Relaxed structures from a DFT study of interstitial Pt in InN (P63mc)

They can include metastable forms and reference structures, such as a clean host or a free molecule. Learned potentials proposed many of the starting structures, and made any amorphous part.

A periodic cell (In36N36Pt, charge +1, atomic moments summing to 0.9 μB), relaxed in r2SCAN with forces of up to 0.13 eV/Å left:
73
Lattice="10.6423 0 0 5.3212 9.2165 0 0 0 11.4437" pbc="T T T"
In 14.213 8.173 0.047
In 10.607 8.177 0.067
In 12.401 4.808 0.323
N 7.08 2.062 2.102
N 5.313 5.082 2.147
N 8.856 5.086 2.144
N 7.078 8.186 2.091
N 3.507 2.024 2.156
N 10.654 2.025 2.15
N 14.194 8.193 2.238
N 10.601 8.197 2.259
N 12.404 5.048 2.443
In 5.312 1.071 2.798
In 8.847 1.068 2.789
In 5.353 7.125 2.792
In 8.799 7.125 2.8
In 12.398 7.166 2.832
In 1.758 0.983 2.868
In 3.603 4.033 2.916
In 10.562 4.034 2.919
In 7.085 4.086 2.86
N 5.3 1.161 4.947
N 8.878 1.161 4.938
N 5.381 7.135 4.944
N 1.767 1.02 5.044
N 7.093 4.121 5.028
N 8.785 7.136 4.952
N 3.566 4.109 5.064
N 10.617 4.114 5.064
N 12.405 7.286 5.146
In 10.448 8.328 5.432
In 14.361 8.327 5.436
In 12.414 5.126 5.565
In 3.523 2.078 5.749
In 7.091 2.08 5.708
In 10.654 2.081 5.749
In 5.327 5.135 5.735
In 8.857 5.136 5.741
In 7.081 8.188 5.75
In 12.393 7.632 7.51
N 10.438 8.382 7.619
N 14.359 8.389 7.612
N 12.421 5.173 7.778
N 3.509 2.092 7.907
N 7.088 2.066 7.88
N 10.666 2.104 7.909
N 5.307 5.131 7.899
N 8.893 5.136 7.907
N 7.076 8.167 7.912
In 1.762 1.008 8.568
In 5.289 1.078 8.566
In 8.888 1.084 8.562
In 3.564 4.097 8.638
In 7.097 4.128 8.564
In 10.65 4.121 8.635
In 5.241 7.186 8.556
In 8.903 7.192 8.556
Pt 12.548 6.226 9.54
N 1.769 0.967 10.726
N 5.335 0.957 10.732
N 8.846 0.958 10.727
N 7.093 4.085 10.721
N 5.293 7.131 10.731
N 8.899 7.133 10.729
N 3.552 3.988 10.833
N 10.631 3.994 10.814
N 12.399 7.01 11.325
In 3.547 1.942 11.441
In 10.634 1.947 11.434
In 7.09 2.04 11.387
In 5.313 5.077 11.43
In 8.873 5.08 11.426
In 7.093 8.14 11.371

A periodic cell (In36N36Pt), relaxed in r2SCAN with forces of up to 0.20 eV/Å left:
73
Lattice="10.6423 0 0 5.3212 9.2165 0 0 0 11.4437" pbc="T T T"
In 10.636 2.037 0.01
In 14.126 8.217 0.047
In 7.221 8.255 0.11
N 3.545 2.014 2.145
N 7.088 2.029 2.121
N 5.312 5.103 2.135
N 8.873 5.13 2.137
N 12.38 5.115 2.128
N 10.641 2.034 2.17
N 7.146 8.216 2.227
N 10.646 8.185 2.157
N 14.16 8.194 2.189
In 3.51 4.077 2.767
In 7.109 4.078 2.776
In 5.334 7.177 2.75
In 1.775 1.041 2.905
In 5.322 1.015 2.851
In 8.854 1.029 2.856
In 10.627 4.087 2.852
In 12.402 7.142 2.861
In 8.895 7.155 2.89
N 3.509 4.068 4.904
N 7.17 4.054 4.923
N 5.379 7.172 4.894
N 5.333 1.023 5.016
N 8.877 1.018 5.013
N 10.648 4.091 5.013
N 8.892 7.167 5.049
N 12.423 7.154 5.017
N 1.786 1.028 5.057
In 5.357 5.053 5.461
In 14.233 8.172 5.64
In 7.105 2.047 5.71
In 10.644 2.046 5.706
In 3.573 2.075 5.711
In 8.879 5.113 5.701
In 12.436 5.101 5.717
In 7.095 8.179 5.698
In 10.671 8.195 5.714
N 5.231 4.472 7.563
Pt 4.192 6.22 7.604
N 3.54 1.954 7.863
N 7.096 2.021 7.871
N 10.61 2.011 7.876
N 12.267 5.004 7.887
N 8.797 5.126 7.871
N 10.68 8.167 7.877
N 7.227 8.278 7.864
N 14.156 8.263 7.87
In 5.329 1.001 8.55
In 7.037 4.086 8.539
In 1.781 1.089 8.562
In 8.829 1.058 8.583
In 3.402 3.929 8.642
In 10.516 4.043 8.575
In 12.396 7.092 8.584
In 8.917 7.162 8.564
In 5.56 7.717 8.967
N 1.766 1.031 10.736
N 5.322 1.009 10.722
N 8.861 1.022 10.748
N 7.071 4.111 10.717
N 10.604 4.072 10.739
N 12.416 7.149 10.744
N 8.885 7.169 10.732
N 3.524 4.075 10.786
N 5.37 7.257 10.998
In 3.561 2.02 11.442
In 7.078 2.057 11.406
In 5.301 5.125 11.41
In 8.851 5.126 11.422
In 12.372 5.104 11.422
In 10.659 8.188 11.437

A periodic cell (In36N36Pt, charge +2), relaxed in r2SCAN with forces of up to 0.14 eV/Å left:
73
Lattice="10.6423 0 0 5.3212 9.2165 0 0 0 11.4437" pbc="T T T"
In 3.504 1.932 0.044
In 7.146 1.931 0.04
In 10.641 2.429 0.023
Pt 10.652 0.032 0.888
N 6.92 8.312 2.074
N 14.386 8.309 2.068
N 3.54 2.062 2.188
N 7.103 2.061 2.184
N 10.635 2.361 2.243
N 5.327 5.078 2.151
N 8.828 5.248 2.155
N 12.465 5.249 2.151
N 10.648 8.27 2.155
In 8.825 7.293 2.805
In 12.467 7.292 2.804
In 5.321 1.097 2.907
In 1.739 1.186 2.926
In 8.899 1.18 2.925
In 3.531 4.109 2.857
In 7.118 4.106 2.857
In 10.645 4.354 2.948
In 5.33 7.058 2.952
N 3.536 4.077 5.013
N 7.124 4.075 5.013
N 8.838 7.24 4.964
N 12.462 7.24 4.962
N 1.747 1.062 5.064
N 5.326 1.081 5.067
N 8.908 1.062 5.064
N 10.651 4.196 5.097
N 5.33 7.134 5.098
In 10.65 8.227 5.647
In 5.33 5.042 5.695
In 8.833 5.186 5.689
In 12.469 5.186 5.689
In 7.084 8.239 5.737
In 14.217 8.238 5.738
In 3.53 2.053 5.775
In 7.124 2.051 5.775
In 10.649 2.129 5.76
N 5.323 4.952 7.839
N 8.833 5.114 7.847
N 12.452 5.112 7.847
N 10.644 8.185 7.811
N 10.641 2.065 7.94
N 7.077 8.164 7.917
N 14.21 8.162 7.917
N 3.497 1.97 7.958
N 7.144 1.971 7.957
In 5.324 7.009 8.418
In 10.642 4.151 8.479
In 8.899 7.152 8.488
In 12.388 7.151 8.489
In 1.708 0.977 8.647
In 5.32 0.994 8.573
In 8.932 0.977 8.645
In 3.526 4.035 8.586
In 7.117 4.036 8.588
N 10.646 4.292 10.638
N 5.336 6.819 10.556
N 5.323 1.004 10.746
N 8.965 7.117 10.661
N 12.34 7.123 10.661
N 3.486 3.964 10.759
N 7.168 3.965 10.758
N 1.598 0.907 10.933
N 9.05 0.909 10.922
In 7.123 7.857 11.188
In 14.185 7.859 11.181
In 5.327 4.877 11.431
In 8.848 5.12 11.441
In 12.447 5.122 11.437
In 10.652 8.195 11.437

A periodic cell (In36N36Pt), relaxed in r2SCAN with forces of up to 0.22 eV/Å left:
73
Lattice="10.6423 0 0 5.3212 9.2165 0 0 0 11.4437" pbc="T T T"
In 7.134 2.057 0.004
In 5.338 5.146 0.009
In 8.876 5.131 0.004
In 14.186 8.222 0.009
Pt 0.388 0.523 1.9
N 10.039 2.295 1.854
N 3.693 2.119 2.158
N 7.014 2.087 2.158
N 8.849 5.134 2.167
N 12.386 5.054 2.162
N 5.321 5.166 2.172
N 7.141 8.127 2.162
N 14.019 8.118 2.179
N 10.598 8.184 2.167
In 7.081 4.114 2.844
In 10.608 4.05 2.834
In 5.385 0.998 2.857
In 8.654 0.978 2.935
In 3.568 4.142 2.857
In 8.883 7.117 2.878
In 12.31 7.084 2.866
In 5.249 7.19 2.88
In 2.374 0.955 3.258
N 5.328 1.014 5.031
N 3.562 4.113 5.025
N 7.088 4.104 5.018
N 10.646 4.07 5.01
N 12.38 7.148 5.029
N 5.31 7.181 5.039
N 8.868 7.165 5.042
N 8.841 1.014 5.078
N 1.879 1.023 5.29
In 10.64 2.029 5.701
In 7.082 2.075 5.739
In 5.331 5.139 5.731
In 8.872 5.105 5.701
In 12.416 5.105 5.713
In 10.635 8.194 5.748
In 14.157 8.164 5.714
In 3.668 2.128 5.846
In 7.09 8.127 5.787
N 10.627 2.048 7.87
N 7.068 2.063 7.887
N 5.32 5.126 7.894
N 8.85 5.124 7.86
N 12.43 5.117 7.871
N 7.086 8.167 7.928
N 10.633 8.199 7.908
N 14.17 8.162 7.865
N 3.596 2.082 7.964
In 1.791 1.032 8.489
In 8.838 1.001 8.502
In 10.635 4.118 8.511
In 5.339 1.017 8.643
In 3.55 4.127 8.629
In 7.09 4.102 8.593
In 5.294 7.169 8.596
In 8.869 7.154 8.594
In 12.402 7.159 8.588
N 8.831 1.007 10.641
N 1.808 1.077 10.632
N 10.647 4.185 10.657
N 12.418 7.177 10.749
N 5.334 1.034 10.795
N 3.561 4.119 10.787
N 7.102 4.107 10.757
N 5.314 7.183 10.753
N 8.868 7.181 10.751
In 10.606 2.117 11.196
In 3.54 2.057 11.435
In 12.417 5.134 11.436
In 7.098 8.244 11.378
In 10.645 8.196 11.441

A periodic cell (In70N70Pt, charge +2), relaxed in r2SCAN with forces of up to 0.12 eV/Å left:
141
Lattice="10.6423 6.1444 -5.7219 3.5474 12.2887 5.7219 12.4161 -3.0722 5.7219" pbc="T T T"
N 10.579 8.468 -3.867
Pt 10.637 6.622 -3.697
N 8.992 5.089 -3.594
N 12.287 5.09 -3.586
In 7.08 4.044 -2.872
In 10.638 3.883 -2.744
In 8.387 7.078 -2.6
In 12.9 7.074 -2.601
N 1.803 1.026 -0.779
N 7.111 4.1 -0.718
N 14.167 4.104 -0.727
N 17.717 4.097 -0.707
N 15.97 7.173 -0.705
N 10.642 10.217 -0.694
N 14.194 10.23 -0.697
N 12.415 13.29 -0.704
N 10.637 4.062 -0.629
N 8.803 7.153 -0.552
N 12.481 7.152 -0.552
In 3.552 2.043 -0.043
In 7.106 2.042 -0.021
In 10.635 1.994 0.017
In 14.205 2.047 -0.033
In 5.327 5.119 -0.011
In 15.948 5.125 -0.024
In 19.507 5.105 -0.041
In 10.642 8.175 -0.015
In 17.753 8.186 0.004
In 12.422 11.249 -0.001
In 8.866 11.259 -0.001
In 15.966 11.258 0.004
In 14.184 14.324 -0.021
In 8.866 5.075 0.069
In 12.412 5.072 0.065
In 7.023 8.229 0.097
In 14.26 8.229 0.095
N 3.68 2.073 2.132
N 7.16 2.066 2.143
N 14.234 2.067 2.128
N 15.897 5.137 2.14
N 19.378 5.141 2.133
N 10.634 8.172 2.148
N 14.188 14.235 2.146
N 10.661 14.325 2.141
N 5.289 -1.018 2.159
N 10.643 2.05 2.163
N 17.775 2.054 2.154
N 1.792 5.119 2.155
N 5.335 5.121 2.155
N 8.863 5.113 2.209
N 12.393 5.105 2.206
N 7.079 8.199 2.233
N 14.193 8.193 2.23
N 17.728 8.186 2.169
N 21.26 8.207 2.156
N 12.406 11.222 2.16
N 15.96 11.232 2.169
N 8.87 11.258 2.163
N 19.494 11.268 2.165
N 17.718 14.328 2.151
In 15.979 1.019 2.839
In 12.444 1.064 2.774
In 17.612 4.097 2.848
In 10.63 10.212 2.849
In 21.27 10.257 2.844
In 8.875 13.304 2.841
In 12.399 13.255 2.844
In 19.511 13.311 2.84
In 17.746 16.34 2.843
In 5.445 1.027 2.851
In 8.898 1.011 2.861
In 3.568 4.116 2.861
In 7.091 4.094 2.878
In 10.627 4.082 2.889
In 14.165 4.091 2.875
In 5.308 7.157 2.879
In 8.866 7.165 2.867
In 12.404 7.161 2.862
In 15.967 7.164 2.88
In 19.497 7.186 2.86
In 23.051 7.289 2.887
In 14.186 10.242 2.888
In 17.736 10.229 2.859
In 7.095 10.254 2.874
In 15.976 13.261 2.857
N 10.609 -2.056 4.935
N 12.427 1.112 4.927
N 8.876 1.013 5.029
N 15.975 1.023 5.012
N 7.089 4.085 5.038
N 10.632 4.096 5.048
N 14.189 4.097 5.035
N 17.735 4.094 5.016
N 5.316 7.155 5.038
N 8.862 7.167 5.032
N 12.406 7.161 5.026
N 15.971 7.157 5.038
N 19.516 7.156 5.025
N 3.547 10.216 4.99
N 7.09 10.247 5.044
N 10.627 10.228 5.016
N 17.745 10.238 5.028
N 21.292 10.226 5.013
N 8.881 13.314 5.011
N 12.413 13.3 5.005
N 15.972 13.307 5.026
N 19.52 13.315 5.006
N 23.057 13.307 5.019
N 14.187 10.24 5.051
In 12.409 -0.963 5.378
In 5.302 11.271 5.644
In 24.841 14.333 5.632
In 10.646 2.047 5.707
In 14.202 2.049 5.704
In 8.859 5.121 5.718
In 12.41 5.117 5.718
In 15.955 5.113 5.724
In 7.087 8.188 5.698
In 10.638 8.185 5.713
In 14.185 8.177 5.696
In 17.74 8.191 5.706
In 8.87 11.268 5.704
In 12.395 11.255 5.699
In 15.971 11.256 5.715
In 19.526 11.267 5.689
In 23.063 11.253 5.689
In 21.287 14.338 5.697
N 12.413 5.113 7.888
N 15.967 5.107 7.885
N 10.637 8.191 7.882
N 14.185 8.17 7.864
N 17.743 8.179 7.87
N 12.381 11.269 7.863
N 15.965 11.27 7.893
N 19.541 11.274 7.854
In 15.964 7.159 8.542
In 14.158 10.226 8.49
In 17.769 10.235 8.499
In 14.192 4.104 8.572
In 12.41 7.163 8.562
In 10.628 10.231 8.568

A periodic cell (In70N70Pt, charge +1, atomic moments summing to 0.8 μB), relaxed in r2SCAN with forces of up to 0.13 eV/Å left:
141
Lattice="10.6423 6.1444 -5.7219 3.5474 12.2887 5.7219 12.4161 -3.0722 5.7219" pbc="T T T"
Pt 11.261 6.214 -3.738
N 8.728 5.052 -3.574
N 10.611 8.223 -3.607
In 6.979 4.05 -2.87
In 10.43 3.908 -2.773
In 8.783 7.123 -2.829
In 12.711 7.771 -2.478
N 1.812 1.035 -0.804
N 7.082 4.087 -0.703
N 10.623 4.077 -0.655
N 14.174 4.117 -0.712
N 17.726 4.103 -0.707
N 8.863 7.161 -0.684
N 15.972 7.181 -0.689
N 10.651 10.23 -0.72
N 14.206 10.254 -0.701
N 12.408 13.303 -0.709
N 12.475 7.27 -0.472
In 7.089 2.044 -0.008
In 10.637 2.019 0.018
In 3.539 2.053 -0.03
In 14.184 2.055 -0.024
In 5.319 5.13 -0.028
In 8.841 5.115 0.012
In 12.402 5.138 -0.033
In 15.958 5.129 -0.011
In 19.512 5.111 -0.022
In 7.078 8.193 -0.026
In 17.759 8.196 -0.002
In 8.877 11.277 -0.035
In 12.419 11.264 -0.01
In 15.982 11.293 0
In 14.179 14.343 -0.029
In 10.591 8.216 0.053
In 14.31 8.264 0.148
N 15.961 16.935 1.885
N 14.171 2.061 2.14
N 17.681 2.053 2.14
N 3.715 2.223 2.136
N 12.408 5.13 2.136
N 5.4 5.203 2.137
N 7.117 8.197 2.131
N 21.282 8.188 2.141
N 8.892 11.274 2.126
N 14.143 14.245 2.142
N 10.618 14.307 2.148
N 5.296 -1.006 2.159
N 10.639 2.047 2.173
N 7.123 2.056 2.16
N 1.785 5.125 2.155
N 8.875 5.12 2.169
N 15.948 5.13 2.154
N 19.496 5.114 2.151
N 10.624 8.192 2.198
N 17.743 8.188 2.165
N 12.407 11.225 2.153
N 19.513 11.245 2.152
N 15.967 11.264 2.164
N 17.758 14.292 2.152
N 14.221 8.211 2.27
In 12.415 1.03 2.837
In 15.926 1.026 2.838
In 10.648 4.099 2.846
In 14.175 4.104 2.836
In 17.712 4.092 2.83
In 5.343 7.23 2.848
In 12.413 7.17 2.842
In 19.515 7.163 2.843
In 23.046 7.222 2.842
In 7.131 10.237 2.78
In 21.288 10.241 2.83
In 8.843 13.304 2.843
In 12.362 13.255 2.85
In 15.966 13.312 2.844
In 19.525 13.288 2.837
In 5.374 1.036 2.866
In 8.877 1.019 2.86
In 7.11 4.099 2.856
In 3.643 4.27 2.85
In 8.857 7.159 2.868
In 15.992 7.157 2.89
In 10.631 10.237 2.87
In 17.739 10.237 2.851
In 14.194 10.272 2.89
In 17.773 16.321 2.858
N 3.499 10.211 4.926
N 7.155 10.212 4.937
N 10.636 -2.059 5
N 8.874 1.017 5.027
N 12.426 1.027 5.006
N 15.962 1.031 5.012
N 7.092 4.096 5.024
N 10.644 4.091 5.013
N 14.181 4.094 5.004
N 17.734 4.097 4.993
N 5.322 7.187 5.017
N 8.866 7.159 5.028
N 12.407 7.166 5.009
N 15.97 7.163 5.048
N 19.522 7.169 5.011
N 10.64 10.246 5.033
N 17.738 10.242 5.021
N 21.289 10.242 4.994
N 14.185 10.257 5.044
N 8.862 13.316 5.019
N 12.409 13.311 5.017
N 15.958 13.321 5.012
N 19.502 13.323 5.002
N 23.044 13.309 5.002
In 5.336 11.211 5.44
In 12.431 -1.035 5.612
In 10.649 2.044 5.692
In 14.191 2.054 5.698
In 8.873 5.114 5.707
In 12.413 5.123 5.699
In 15.957 5.104 5.692
In 7.101 8.199 5.711
In 10.638 8.191 5.703
In 14.178 8.195 5.682
In 17.747 8.193 5.703
In 8.864 11.271 5.705
In 12.407 11.268 5.725
In 15.965 11.274 5.705
In 19.521 11.276 5.679
In 23.053 11.266 5.699
In 21.276 14.339 5.694
In 24.823 14.323 5.692
N 14.163 8.198 7.845
N 19.521 11.281 7.841
N 12.412 5.123 7.866
N 15.957 5.1 7.855
N 10.634 8.198 7.871
N 17.739 8.182 7.877
N 12.399 11.267 7.889
N 15.947 11.273 7.872
In 15.928 7.158 8.492
In 14.177 10.233 8.549
In 17.745 10.257 8.486
In 14.179 4.113 8.568
In 12.404 7.171 8.557
In 10.63 10.239 8.568

A periodic cell (In70N70Pt, charge +3, atomic moments summing to 0.9 μB), relaxed in r2SCAN with forces of up to 0.11 eV/Å left:
141
Lattice="10.6423 6.1444 -5.7219 3.5474 12.2887 5.7219 12.4161 -3.0722 5.7219" pbc="T T T"
Pt 10.639 6.186 -4.855
N 9.032 5.209 -3.689
N 12.248 5.218 -3.684
N 10.642 8.242 -3.58
In 7.096 4.098 -2.91
In 10.643 3.985 -2.798
In 8.819 7.248 -2.798
In 12.468 7.257 -2.789
N 7.123 4.098 -0.759
N 14.17 4.128 -0.758
N 10.645 4.088 -0.673
N 17.761 4.09 -0.695
N 8.878 7.164 -0.673
N 12.422 7.178 -0.662
N 15.973 7.168 -0.697
N 10.644 10.23 -0.703
N 14.197 10.227 -0.697
N 12.396 13.28 -0.706
N 1.628 0.953 -0.545
N 21.426 4.021 -0.542
In 3.519 2.026 0.033
In 10.614 2.033 -0.001
In 7.087 2.05 -0.018
In 14.17 2.075 -0.041
In 5.329 5.092 -0.029
In 8.87 5.116 0.006
In 12.412 5.13 0.012
In 15.966 5.127 -0.022
In 19.531 5.09 0.036
In 7.077 8.166 -0.012
In 10.645 8.198 0.024
In 14.213 8.193 0.027
In 17.75 8.169 0.008
In 8.865 11.247 -0.012
In 12.427 11.233 0.002
In 15.978 11.224 0.004
In 14.189 14.227 0.007
N 7.107 2.039 2.149
N 17.756 2.045 2.142
N 14.224 2.082 2.123
N 5.338 5.099 2.137
N 15.965 5.133 2.144
N 7.097 8.162 2.146
N 10.656 14.349 2.149
N 5.305 -1.007 2.152
N 3.568 2.063 2.18
N 10.617 2.061 2.154
N 1.789 5.123 2.151
N 8.86 5.112 2.157
N 12.411 5.127 2.168
N 19.488 5.132 2.186
N 10.644 8.192 2.182
N 14.196 8.191 2.189
N 17.735 8.193 2.175
N 21.267 8.201 2.163
N 12.429 11.247 2.164
N 8.91 11.282 2.153
N 15.963 11.251 2.172
N 19.484 11.276 2.166
N 14.178 14.287 2.167
N 17.69 14.364 2.15
In 15.96 1.024 2.848
In 12.426 1.103 2.765
In 10.634 4.107 2.846
In 14.194 4.12 2.84
In 17.713 4.094 2.847
In 5.332 7.139 2.842
In 8.874 7.152 2.846
In 7.162 10.205 2.769
In 19.478 13.319 2.849
In 17.734 16.403 2.81
In 5.341 1.038 2.864
In 8.872 1.017 2.867
In 3.566 4.115 2.862
In 7.101 4.082 2.86
In 12.421 7.172 2.872
In 15.967 7.171 2.876
In 19.495 7.184 2.876
In 23.059 7.261 2.874
In 10.663 10.236 2.867
In 14.196 10.234 2.882
In 17.729 10.234 2.873
In 21.253 10.256 2.856
In 8.863 13.32 2.856
In 12.399 13.275 2.867
In 15.957 13.28 2.874
N 12.423 1.285 4.932
N 7.258 10.139 4.948
N 22.893 13.2 4.938
N 8.895 0.981 5.039
N 15.947 0.988 5.018
N 7.105 4.065 5.025
N 10.627 4.137 5.008
N 14.209 4.147 5.001
N 17.733 4.064 5.007
N 5.333 7.127 5.013
N 8.886 7.145 5.01
N 19.504 7.149 5.047
N 12.422 7.178 5.045
N 3.548 10.115 4.958
N 10.682 10.245 5.035
N 17.725 10.239 5.048
N 21.232 10.214 5.024
N 8.834 13.319 5.024
N 12.395 13.294 5.031
N 15.946 13.311 5.044
N 19.468 13.303 5.016
N 15.976 7.181 5.056
N 14.206 10.242 5.057
In 5.483 11.015 5.485
In 24.667 14.078 5.483
In 12.415 -0.637 5.612
In 10.588 2.13 5.72
In 14.256 2.137 5.712
In 8.856 5.118 5.719
In 12.414 5.12 5.692
In 15.985 5.125 5.697
In 7.119 8.111 5.705
In 10.634 8.195 5.696
In 14.192 8.197 5.729
In 17.748 8.201 5.734
In 23.016 11.174 5.705
In 8.933 11.277 5.708
In 15.968 11.267 5.745
In 19.484 11.264 5.735
In 21.217 14.335 5.7
In 12.442 11.256 5.753
N 12.401 5.085 7.862
N 15.971 5.077 7.865
N 10.594 8.206 7.866
N 14.173 8.179 7.936
N 17.758 8.183 7.937
N 12.443 11.24 7.945
N 15.964 11.29 7.947
N 19.479 11.25 7.928
In 12.345 7.135 8.479
In 15.967 7.118 8.491
In 14.185 4.1 8.57
In 10.635 10.239 8.579
In 14.22 10.223 8.613
In 17.709 10.226 8.609

A periodic cell (In36N36Pt, charge +2), relaxed in r2SCAN with forces of up to 0.17 eV/Å left:
73
Lattice="10.6423 0 0 5.3212 9.2165 0 0 0 11.4437" pbc="T T T"
In 3.556 2.053 0.022
In 7.08 2.059 0.013
In 5.325 5.107 0.033
In 7.071 8.214 0.021
In 14.214 8.213 0.021
In 10.627 4.601 1.817
N 8.661 5.314 1.902
N 12.591 5.287 1.922
N 10.652 2.108 2.101
N 3.502 2.053 2.187
N 7.088 2.05 2.178
N 5.318 5.082 2.195
N 7.051 8.221 2.177
N 10.638 8.197 2.165
N 14.216 8.219 2.183
In 5.297 1.042 2.849
In 3.498 4.106 2.842
In 7.142 4.104 2.844
In 8.831 7.227 2.847
In 1.779 0.997 2.922
In 8.784 0.978 2.935
In 5.319 7.135 2.853
In 12.43 7.21 2.855
Pt 10.412 3.101 3.801
N 5.322 1.006 5.004
N 3.499 4.047 5.016
N 7.119 4.052 5.021
N 5.315 7.1 5.01
N 8.881 7.116 5.011
N 12.391 7.092 5.02
N 1.789 0.913 5.093
N 8.858 0.903 5.119
N 10.656 3.94 5.503
In 3.546 1.992 5.718
In 7.097 2 5.724
In 5.317 5.058 5.661
In 7.091 8.085 5.724
In 14.187 8.075 5.736
In 10.641 8.184 5.679
In 8.83 5.126 5.764
In 12.468 5.112 5.816
In 10.674 1.707 6.043
N 5.311 5.104 7.821
N 10.635 8.199 7.835
N 3.541 2.004 7.877
N 7.087 2.001 7.882
N 7.057 8.168 7.881
N 14.208 8.165 7.891
N 8.851 5.111 7.95
N 12.429 5.116 7.987
N 10.635 1.986 8.146
In 3.593 4.041 8.539
In 7.039 4.044 8.516
In 8.867 7.209 8.515
In 12.399 7.214 8.536
In 1.831 0.96 8.649
In 5.311 1.005 8.591
In 8.801 0.962 8.647
In 10.638 4.094 8.595
In 5.312 7.118 8.596
N 3.621 4.053 10.686
N 7.026 4.058 10.667
N 8.851 7.299 10.664
N 12.431 7.297 10.682
N 1.786 1.038 10.796
N 5.319 1.04 10.758
N 8.859 1.041 10.805
N 5.32 7.151 10.768
N 10.641 4.218 10.895
In 12.608 5.249 11.175
In 8.675 5.256 11.168
In 10.648 2.065 11.307
In 10.639 8.217 11.436

A periodic cell (In36N36Pt, charge +1, atomic moments summing to 0.8 μB), relaxed in r2SCAN with forces of up to 0.20 eV/Å left:
73
Lattice="10.6423 0 0 5.3212 9.2165 0 0 0 11.4437" pbc="T T T"
In 10.605 2.065 0.049
In 8.845 5.11 0.048
In 5.305 5.151 0.035
In 7.072 8.203 0.015
In 14.184 8.198 0.035
In 12.409 5.139 0.057
In 4.914 0.804 1.838
N 3.287 2.133 1.926
N 10.569 7.948 1.928
N 7.079 2.057 2.037
N 10.57 2.055 2.209
N 5.293 5.125 2.195
N 8.824 5.08 2.208
N 12.412 5.135 2.213
N 7.077 8.2 2.188
N 14.161 8.197 2.195
In 1.704 1.035 2.865
In 8.839 1.004 2.912
In 3.543 4.057 2.864
In 7.045 4.117 2.916
In 10.632 4.108 2.869
In 8.827 7.128 2.868
In 5.288 7.172 2.863
In 12.365 7.209 2.862
Pt 6.207 1.573 3.835
N 1.847 1.067 5.031
N 3.584 4.125 5.038
N 10.686 4.14 5.026
N 5.344 7.204 5.02
N 8.927 7.243 5.034
N 12.442 7.218 5.035
N 8.965 1.08 5.114
N 7.177 4.189 5.12
N 5.381 1.083 5.525
In 10.735 2.111 5.73
In 5.354 5.167 5.725
In 8.957 5.201 5.734
In 12.453 5.164 5.683
In 7.115 8.226 5.694
In 14.226 8.232 5.724
In 3.545 2.13 5.816
In 10.696 8.183 5.816
In 7.385 2.236 6.053
N 12.401 5.134 7.848
N 10.627 2.093 7.89
N 8.884 5.118 7.893
N 5.327 5.156 7.887
N 7.074 8.203 7.853
N 14.202 8.213 7.887
N 3.513 2.084 8.01
N 10.636 8.181 8.01
N 7.117 2.083 8.144
In 1.716 1.013 8.552
In 5.289 1.03 8.601
In 8.935 1.003 8.644
In 10.654 4.124 8.615
In 3.539 4.179 8.555
In 7.09 4.197 8.641
In 5.318 7.191 8.602
In 8.811 7.159 8.552
In 12.461 7.156 8.556
N 1.66 0.997 10.701
N 3.534 4.205 10.705
N 8.766 7.115 10.701
N 12.479 7.138 10.705
N 8.867 1.015 10.786
N 7.066 4.137 10.782
N 10.636 4.113 10.79
N 5.306 7.185 10.769
N 5.236 0.997 10.903
In 3.352 2.168 11.19
In 10.623 7.996 11.192
In 7.104 2.08 11.303

A periodic cell (In36N36Pt, charge +2), relaxed in r2SCAN with forces of up to 0.22 eV/Å left:
73
Lattice="10.6423 0 0 5.3212 9.2165 0 0 0 11.4437" pbc="T T T"
N 7.265 7.937 1.847
Pt 5.729 8.973 1.998
N 10.566 1.96 2.133
N 3.578 2.072 2.13
N 5.312 5.075 2.13
N 8.882 5.081 2.147
N 10.655 8.196 2.148
N 14.233 8.328 2.137
N 7.02 2.087 2.153
N 12.425 5.118 2.167
In 3.558 4.085 2.843
In 12.392 7.171 2.849
In 5.306 1.021 2.863
In 7.093 4.106 2.859
In 10.633 4.105 2.85
In 8.95 7.096 2.879
In 8.705 1.138 2.985
In 1.898 1.422 3.152
In 5.045 6.851 3.156
N 5.324 1.029 5.02
N 3.562 4.096 5.009
N 7.098 4.099 5.019
N 10.661 4.093 5.001
N 8.878 7.168 5.022
N 12.437 7.17 4.995
N 8.849 1.048 5.099
N 1.794 1.078 5.206
N 5.294 7.133 5.205
In 8.876 5.106 5.71
In 12.435 5.12 5.718
In 7.113 8.191 5.719
In 10.662 8.204 5.709
In 3.623 2.085 5.815
In 7.068 2.071 5.772
In 10.606 2.087 5.792
In 5.335 5.045 5.814
In 14.15 8.225 5.785
N 3.577 2.059 7.94
N 7.077 2.054 7.917
N 10.623 2.058 7.927
N 5.323 5.079 7.938
N 8.876 5.085 7.861
N 12.424 5.114 7.88
N 7.11 8.178 7.883
N 10.671 8.197 7.86
N 14.167 8.203 7.921
In 1.778 1.035 8.508
In 8.913 7.137 8.487
In 5.306 7.151 8.5
In 5.33 1.006 8.61
In 8.847 1.035 8.586
In 3.538 4.097 8.626
In 7.111 4.091 8.612
In 10.653 4.106 8.59
In 12.41 7.152 8.588
N 8.964 7.115 10.642
N 1.791 1.033 10.667
N 8.856 1.042 10.742
N 5.315 7.155 10.656
N 5.329 1.016 10.772
N 3.559 4.093 10.783
N 7.107 4.106 10.772
N 10.668 4.09 10.76
N 12.44 7.16 10.76
In 7.163 8.146 11.097
In 3.54 2.032 11.398
In 10.654 2.032 11.363
In 7.094 2.057 11.435
In 5.332 5.146 11.398
In 8.89 5.112 11.418
In 12.433 5.117 11.431
In 10.662 8.185 11.411
In 14.211 8.205 11.354
